| Crystal | Space group | System | Method | Remark | Average volume per atom [Å³ per atom] | experiment |
|---|---|---|---|---|---|---|
| Ta4CN3 | Pm | - | r2SCAN+SOC | - | 11.8 | - |
| ordered Cd$_{0.75}$Zn$_{0.25}$Te | Amm2, #38 | uniaxial [100] strain of -3% | PET-OMat-S+D3(BJ) (machine-learned potential) | - | 32.6 | - |
| As$_4$S$_5$ | P2$_1$, #4 | - | rVV10 | - | 26.0 | As4S5 (P21/m): volume 25.17 Å³/atom (diffraction) |
| CdZn2S3 | R3m | - | r2SCAN | - | 21.4 | - |
| BiPO$_4$ | Cmcm, #63 | pressure: 6 GPa | PET-OMAD-S (machine-learned potential) | - | 12.6 | BiPO4 (P21/m) at ambient pressure: volume 13.44 Å³/atom (diffraction) |
| lithium thallium carbide (LiTlC) | F$\bar{4}$3m, #216 | - | PBEsol+D3(BJ) | - | 13.5 | - |
| CuAu-ordered CuAlSe$_2$ | - | uniaxial [110] strain of -1.6% | HSE06+D3 | doubtful: the cell may not be fully relaxed | 21.6 | unstrained CuAlSe2 (I-42d): volume 21.54 Å³/atom (diffraction) |
| intermetallic MoRh$_2$Al | P4/mmm, #123 | - | r2SCAN+rVV10+SOC | - | 13.7 | - |
| Ga4Ge4Te3S | Pm | - | r2SCAN+rVV10 | - | 26.5 | - |
| ScInS3 | R3c | - | LDA | - | 20.8 | - |
| K$_2$ThCl$_4$IBr | Cm, #8 | - | HSE06 | - | 38.1 | - |
| intermetallic Ba$_2$Y$_2$Zn$_3$Ag$_5$ | P1, #1 | - | PET-OMat-S (machine-learned potential) | - | 25.4 | - |
| cubic ReO$_3$ | Pm$\bar{3}$m, #221 | - | r2SCAN+rVV10 | - | 13.3 | volume 13.02 Å³/atom (diffraction) |
| Ti2Mo2S5Te3 | P3m1 | +1.5% uniaxial strain along [1-100] | HSE06+D3(BJ) | - | 19.8 | - |
| W2IrNi | P4/mmm | - | TM | - | 14.0 | - |
| ordered LaCuGe$_{0.5}$Sn$_{0.5}$ | P$\bar{6}$m2, #187 | - | PET-OMAD-S (machine-learned potential) | - | 22.5 | - |
| rubidium vanadium nitride (RbVN$_2$) | Fd$\bar{3}$m, #227 | - | r2SCAN | - | 17.5 | - |
| double perovskite Ba$_2$LuTaO$_6$ | - | - | LDA | - | 14.2 | - |
| barium tin oxide (Ba$_2$SnO$_4$) | P2$_1$/m, #11 | pressure: 4 GPa | AM05 | - | 18.4 | Ba2SnO4 (I4/mmm) at ambient pressure: volume 16.17 Å³/atom (diffraction) |
| H-phase Ti$_2$AlN | - | - | PET-OMAD-S (machine-learned potential) | - | 12.9 | - |
| NbRu5 | P-62m | - | MS0 | - | 14.1 | - |
| lead cadmium iodide (Pb$_2$CdI$_6$) | P$\bar{3}$1m, #162 | -2.25% biaxial strain parallel to (0001) | HSE06+D3 | - | 41.1 | - |
| face-centered cubic Au | - | uniaxial [111] strain of +1.5% | PBEsol | - | 17.1 | unstrained Au (Fm-3m): volume 16.96 Å³/atom (diffraction) |
| PbSiGe2 | C2/m | +2% uniaxial strain along [010] | r2SCAN | - | 26.3 | - |